Computed values

orthorhombic Ga2 N3 Sc1 in Cmc21 | hybrid DFT (HSE06) | lattice constant a 3.287 Å | cell length b 17.32 Å | c-axis lattice parameter 5.168 Å | density ρ 5.112 g/cc | average nearest-neighbour interatomic distance 1.972 Å | minimum distance between any two atoms 1.951 Å
trigonal ordered HfSe1.8Te0.2 in P3m1, substitutional bromine impurity at the selenium site (site 1 of 9), 1 in 27 | r2SCAN+D3(BJ) | lattice constant a 3.765 Å | c-axis lattice parameter 31.43 Å | mean distance between the dopant and its 3 nearest neighbours 2.829 Å | atomic volume change ΔΩ/Ω_0 -0.082 %
cubic Ga2 N1 Ti3 in P4132, substitutional phosphorus impurity at the nitrogen site, 1 in 4 | DFT (r2SCAN) | lattice constant a 6.954 Å | mean distance between the dopant and its 6 nearest neighbours 2.357 Å | atomic volume change ΔΩ/Ω_0 5.350 %
rhombohedral As1 B4 P1 Sb2 in R3m, substitutional germanium impurity at the arsenic site, 1 in 4 | DFT (r2SCAN) | lattice constant a 3.505 Å | c-axis lattice parameter 34.62 Å | mean distance between the dopant and its 4 nearest neighbours 2.107 Å | atomic volume change ΔΩ/Ω_0 -0.093 %
β-Cr2N in P-31m | DFT (r2SCAN) | lattice constant a 4.741 Å | c-axis lattice parameter 4.380 Å [experiment: a = 4.8, c = 4.472 Å (N sites partially disordered)]
monoclinic rubidium tetrachloroaurate(III) (RbAuCl4) in C2/c | hybrid DFT (HSE06) | lattice constant a 12.66 Å | cell length b 6.011 Å | c-axis lattice parameter 10.31 Å [experiment: b = 5.902 Å (crystal structure determination, on the paper's own axes)]
3C-carborundum, substitutional rhenium impurity at the silicon site, 1 in 27 | DFT (r2SCAN) | lattice constant a 4.372 Å | mean distance between the dopant and its 4 nearest neighbours 1.994 Å | atomic volume change ΔΩ/Ω_0 1.095 %
monoclinic ordered Hg0.5Zn0.5S0.5Te0.5 in P2, substitutional bismuth impurity at the tellurium site (next to 1 Hg and 3 Zn), 1 in 6 | r2SCAN+D3(BJ) | lattice constant a 7.426 Å | cell length b 4.158 Å | c-axis lattice parameter 9.608 Å | mean distance between the dopant and its 4 nearest neighbours 2.781 Å | atomic volume change ΔΩ/Ω_0 1.575 %
PdSn5 in Fmmm, Au substituting for Pd, 1 in 4 | DFT (r2SCAN) | lattice constant a 9.402 Å | cell length b 9.461 Å | c-axis lattice parameter 13.91 Å | mean distance between the dopant and its 8 nearest neighbours 2.950 Å | atomic volume change ΔΩ/Ω_0 1.454 %
monoclinic Ag1 Sb3 Sn2 in Cc | DFT-PBEsol | lattice constant a 7.873 Å | cell length b 13.72 Å | c-axis lattice parameter 7.888 Å
orthorhombic Cu2 La2 O5 in Pbam, substitutional arsenic impurity at the copper site, 1 in 8 | DFT (r2SCAN) | lattice constant a 5.467 Å | cell length b 10.55 Å | c-axis lattice parameter 3.901 Å | atomic volume change ΔΩ/Ω_0 1.166 %
wolframite-type scandium orthotantalate, substitutional nickel impurity at the scandium site, 1 in 8 | hybrid DFT (HSE06) | lattice constant a 4.772 Å | cell length b 5.673 Å | c-axis lattice parameter 5.093 Å | mean distance between the dopant and its 6 nearest neighbours 2.023 Å | atomic volume change ΔΩ/Ω_0 -1.117 %
rhombohedral Ga1 Pd2 Rh1 Sc4 in R-3m | DFT (r2SCAN) | lattice constant a 4.650 Å | c-axis lattice parameter 22.83 Å | density ρ 6.587 g/cc | average nearest-neighbour interatomic distance 2.803 Å | minimum distance between any two atoms 2.761 Å
Sc2InGaO6 in R3 | DFT (r2SCAN) | lattice constant a 5.301 Å | c-axis lattice parameter 14.20 Å
monoclinic Ag3 Al1 in C2/m, substitutional cadmium impurity at the aluminum site, 1 in 8 | DFT (r2SCAN) | lattice constant a 5.766 Å | cell length b 5.759 Å | c-axis lattice parameter 8.594 Å | mean distance between the dopant and its 12 nearest neighbours 2.919 Å | atomic volume change ΔΩ/Ω_0 1.047 %
Nb2MoSi2 in P4/mbm, W substituting for Mo, 1 in 6 | DFT (r2SCAN) | lattice constant a 6.586 Å | c-axis lattice parameter 3.531 Å | mean distance between the dopant and its 4 nearest neighbours 2.595 Å | atomic volume change ΔΩ/Ω_0 -0.045 %